CoAu2Cu [C2/m, monoclinic]; PBEsol; ΔHf 0.2 eV/atom
Al3SbAs2 [I-4m2, tetragonal]; PBE+D3(BJ); ΔHf -0.3 eV/atom
GaScO3 [I4/mcm, tetragonal]; r2SCAN; ΔHf -2.1 eV/atom
GeSi2O6 [C2]; PBEsol (remark: doubtful: it includes the strain energy of another functional's geometry); ΔHf -2.5 eV/atom
NaCl-type zirconium monosulfide; PBE (remark: doubtful: it includes the strain energy of another functional's geometry); ΔHf -1.5 eV/atom
FeGa4 [Im-3m, cubic]; PET-OMat-S (machine-learned potential); ΔHf -0.1 eV/atom
Sc2InAl3Cd3O12 [Cm, monoclinic]; SevenNet-0 (machine-learned potential); ΔHf -2.4 eV/atom
B1 barium sulfide; MACE-MPA-0 (machine-learned potential); ΔHf -2.1 eV/atom; vs measured: formation enthalpy = -460 kJ/mol, or -2.384 eV/atom (298 K, tabulated standard enthalpy)
PdNiSi [F-43m, cubic]; PBE; ΔHf -0.1 eV/atom
Ba2ScTaO6 [P4/mmm]; LDA; ΔHf -3.5 eV/atom
CdHg4S5 [R3m, rhombohedral]; PET-OMAD-S (machine-learned potential); ΔHf -0.3 eV/atom
CuAu-ordered InGaP2 [P-4m2, tetragonal]; PBE; ΔHf -0.3 eV/atom
InGaNAs [P3m1, trigonal]; SevenNet-0 (machine-learned potential); ΔHf 0.0 eV/atom
Mo2Co [Fm-3m]; MACE-MPA-0 (machine-learned potential) (remark: not the ground state); ΔHf 0.6 eV/atom
Ru4GeSi3 [R3, rhombohedral]; PBE; ΔHf -0.5 eV/atom
SnGe2O6 [C222, orthorhombic]; PBE (remark: doubtful: it includes the strain energy of another functional's geometry); ΔHf -1.4 eV/atom
ZrMoO6 [Pmm2, orthorhombic]; RPBE (remark: doubtful: it includes the strain energy of another functional's geometry); ΔHf -1.9 eV/atom
silicon disulfide [Pa-3, cubic]; LDA (remark: doubtful: it includes the strain energy of another functional's geometry); ΔHf -0.4 eV/atom; vs measured: SiS2 (Ibam): formation enthalpy = -250 kJ/mol, or -0.88 eV/atom (298 K, thermochemical tables)
InGaSc2N4 [P3m1]; r²SCAN+rVV10 (remark: doubtful: it includes the strain energy of another functional's geometry); ΔHf -1.2 eV/atom
GeSi4C5 [P3m1, trigonal]; PBEsol (remark: doubtful: it includes the strain energy of another functional's geometry); ΔHf -0.1 eV/atom
La2PtGeO6 [R-3, rhombohedral]; r²SCAN+rVV10 (remark: doubtful: it includes the strain energy of another functional's geometry); ΔHf -2.4 eV/atom
Fe2Mn2Ni [I4mm, tetragonal]; PBEsol (remark: not the ground state); ΔHf 0.1 eV/atom
Li4MgGeO4 [C2/m, monoclinic]; PBE+D3(BJ) (remark: doubtful: it includes the strain energy of another functional's geometry); ΔHf -1.8 eV/atom
W2Se3Te [C2/m, monoclinic]; rVV10; ΔHf -0.3 eV/atom
hafnium carbide [P63mc, hexagonal], starting from P63mc structure 2; PET-OMAD-S (machine-learned potential); ΔHf -0.3 eV/atom; vs measured: HfC (B1, Fm-3m): formation enthalpy = -230.3 kJ/mol (298 K)
MgGeN2 [P3m1]; r2SCAN (remark: doubtful: two programs disagree under PBEsol); ΔHf -0.6 eV/atom
In2GaSb3 [P-3m1, trigonal]; vdW-DF-C09 (remark: doubtful: it includes the strain energy of another functional's geometry); ΔHf 0.0 eV/atom
GaAlNP [P-6m2, hexagonal]; PBE; ΔHf 0.0 eV/atom
NaLaZr2O6 [P4/mmm]; PBEsol; ΔHf -3.2 eV/atom
Ni4AgCuSn2 [R-3m]; AM05 (remark: doubtful: it includes the strain energy of another functional's geometry); ΔHf -0.1 eV/atom
delta-AuSn; r2SCAN; ΔHf -0.2 eV/atom; vs measured: formation enthalpy = -30.5 kJ/mol, or -0.158 eV/atom (hexagonal, 298 K)
GeGa2Te4 [I-4m2, tetragonal]; LDA (remark: doubtful: it includes the strain energy of another functional's geometry); ΔHf 0.0 eV/atom